First-principles data

formula	space group	method	volume per atom [Å³ per atom]	observed
Pd2AuSn6 intermetallic	Immm	r2SCAN	23.5	-
Ge(TeO3)2	P21/c	PBE	15.9	volume = 14.81 Å³/atom (293 K, diffraction)
Mn2TlAsTe	P4/mmm	r2SCAN+rVV10	25.4	-
Al3O4F	R-3	r2SCAN+rVV10	8.9	-
PtOF2	Cmc21	r2SCAN+D4	11.9	-
NaMo2O4	C2/m	r2SCAN	11.8	-
RbBF4 (rubidium tetrafluoroborate)	I-4	r2SCAN	14.8	RbBF4 (Pnma): volume = 15.61 Å³/atom (diffraction)
cobalt niobium chloride CoNbCl6	P1	r2SCAN+U+rVV10	24.1	-
LiSi2BO6	P1	r2SCAN	10.6	LiSi2BO6 (P21): volume = 11.12 Å³/atom (diffraction)
CsBi2O3I	R3m	r2SCAN+rVV10	29.3	-
tantalum tungsten sulfide Ta3WS8	Imm2	r2SCAN+rVV10	19.0	-
NpIn3 intermetallic	Pm-3m	r2SCAN	24.9	-